Simulation summary

Compound, Space group, Theory, Volume [Å³/atom], measured
hexagonal La2O3, P-3m1, PBEsol, 16, La2O3 (Ia-3): volume 18.62 Å³/atom (diffraction)